Computed values

crystal, space group, system, experiment, functional, remark, result
tetragonal InScY₂N₄, "I4/mmm, No. 139", "(1 0 0) slab, 7.2 Å film", -, PBE, -, average nearest-neighbour interatomic distance 2.275 Å; slab thickness d between the centres of the outermost atoms 4.795 Å; shortest interatomic contact 2.159 Å
Li6O2ClBr, P4/mmm, -, -, PBE0, -, computed largest gap near E_F 6.861 eV; computed HOMO-LUMO energy gap ΔE_HL 6.861 eV
MoW₂S₅Se, -, two-dimensional crystal, -, PBE, doubtful, VBM depth below vacuum 5.83 eV
orthorhombic Sn₂GeSiO₈, "Pmmm, No. 47", "In_Sn (site 2 of 2), 1 in 8", -, PBE, -, computed largest gap near E_F 1.173 eV; computed HOMO-LUMO energy gap ΔE_HL 0.000 eV
cubic Si₄Ge₃C, "P-43m, No. 215", -, -, GFN1-xTB (tight binding), -, DOS within ~0.4 eV of E_F 0.173 states/eV per atom
trigonal Zr₃CN₂, "P-3m1, No. 164", "Ta_Zr (next to 6 N), 16.7% Ta", -, r²SCAN, "doubtful: differences from other cells or methods may come from unequal k-meshes, smearings or other settings", DOS within ~0.4 eV of E_F 0.288 states/eV per atom
TiSiO4, Cmmm, -, -, rigid-ion Morse (force field), -, wavenumber of the lowest-lying optical phonon at the Brillouin zone centre (negative if imaginary) 38.73 cm-1
GdO, F-43m, -, -, PBE, not the ground state, magnetic moment per atom 3.79 μB/atom
WMoS2Se2, Cm, "sheet, 2 layers", -, PET-OMat-S+D3(BJ) (machine-learned potential), -, cleaving energy 0.53 J/m2
rhombohedral Zr₃CN, "R-3, No. 148", -, -, PET-OMat-S (machine-learned potential), -, bulk modulus 177 GPa
monoclinic SnZnO₃, "C2/m, No. 12", -, -, rigid-ion Morse (force field), without LO-TO splitting, highest Γ-point phonon frequency 786 cm-1
Au5Sn, R32, "neutral Sn-on-Au antisite (next to 9 Au and 3 Sn), 24-atom cell, Sn-rich", -, PBEsol, doubtful, energy of formation 0.26 eV
tetragonal In₃P₂Sb, "I-4m2, No. 119", -, -, PET-OMAD-S (machine-learned potential), -, bulk modulus 54 GPa
hexagonal CuNb, "P6₃/mmc, No. 194", "(10-10) slab, 10.3 Å film", -, PBEsol, -, average nearest-neighbour interatomic distance 2.383 Å; slab thickness d between the centres of the outermost atoms 7.850 Å; shortest interatomic contact 2.220 Å
HfSTe, P-6m2, -, -, vdW-DF2, -, DOS within ~0.4 eV of E_F 0.555 states/eV per atom
Al5GaNP2As3, Cm, "neutral P-on-As antisite (site 2 of 3), 36-atom cell, from the pure elements", -, PBEsol, doubtful: it includes the strain energy of another functional's geometry, energy of formation -0.31 eV
YAgIn, I4mm, "(110) surface, 12.4 Å film", -, PBE, -, average nearest-neighbour interatomic distance 3.006 Å; slab thickness d between the centres of the outermost atoms 10.02 Å; shortest interatomic contact 2.910 Å
tetragonal BeLiAs, "P4/nmm, No. 129", "(1 0 0) slab, 9.4 Å film", -, r²SCAN+D3(BJ), -, VBM depth below vacuum 4.41 eV
hexagonal Pd₅Ca, "P6/mmm, No. 191", "Sr_Ca, under +1.6% of biaxial strain in the (0001) plane, 1 in 6", -, PBE, doubtful: it includes the strain energy of another functional's geometry, substitutional energy 0.07 eV
monoclinic Ni₄CoRu₃, "P2/m, No. 10", "Cu_Ni (next to 4 Ni and 8 Ru), 1 in 16", -, PBEsol, -, substitutional energy 0.43 eV
tetragonal Mn₂BaP₂, "I4/mmm, No. 139", "(1 0 1) slab, 10.8 Å film", -, r²SCAN, doubtful, E_vac − E_F 3.80 eV
monoclinic Li₄GeSiS₆, "Cm, No. 8", "V_S⁰ (site 3 of 4), 36-atom cell", -, PBE, -, mean outward relaxation of the nearest neighbours around the defect -0.064 Å; maximum atomic displacement in the host lattice 0.632 Å
LaNiBN, P4/nmm, "(100) surface, 5.6 Å film", -, r²SCAN, doubtful: it includes the strain energy of another functional's geometry, surface energy 1.70 J/m2
rhombohedral In₂Al₂YN₅, "R3m, No. 160", "Nᵢ⁰, 40-atom cell, from the pure elements", -, LDA, -, energy of formation 1.32 eV
orthorhombic GeSiO₄, "Cmmm, No. 65", "(0 1 0) slab, 12.2 Å film", -, PBEsol, -, average nearest-neighbour interatomic distance 1.796 Å; slab thickness d between the centres of the outermost atoms 11.62 Å; shortest interatomic contact 1.698 Å
PdZnAl4, I422, "Ga substituting for Zn, 1 in 4", -, PET-MAD-S 1.6 (machine-learned potential), -, substitutional energy 0.13 eV
orthorhombic Zr₂GeSiO₈, "Cmm2, No. 35", "V_Zr⁰ (site 2 of 2), 24-atom cell", -, LDA, "doubtful: the moment doesn't fit the electron count, so bands are partly filled on this k-mesh", total spin magnetic moment of the cell 3.778 μ_B; maximum spin magnetic moment on a single atom 0.442 μ_B
OII-HfO₂, -, "(0 0 1) slab, 6.5 Å film", -, r²SCAN, -, surface energy 1.11 J/m2
tetragonal ZrBaO₃, "I4/mcm, No. 140", "N_O (site 2 of 2), 8.33% N", -, PBEsol, doubtful, maximum spin magnetic moment on a single atom 0.566 μ_B
rhombohedral AlGaPSb, "R3m, No. 160", "Ge_Al, 1 in 7", -, PBE, doubtful: it includes the strain energy of another functional's geometry, substitutional energy 0.96 eV
marcasite-type RuAs₂, -, -, "a = 5.428, b = 6.183, c = 2.969 Å (diffraction, on the paper's own axes)", PBE, -, lattice parameter along the a axis 5.487 Å; unit-cell parameter b 6.240 Å; lattice parameter c 3.009 Å
inverse Heusler Mn2CoGe, F-43m, -, "a = 5.8 Å (polycrystal, powder XRD)", PBEsol, doubtful, lattice parameter along the a axis 5.647 Å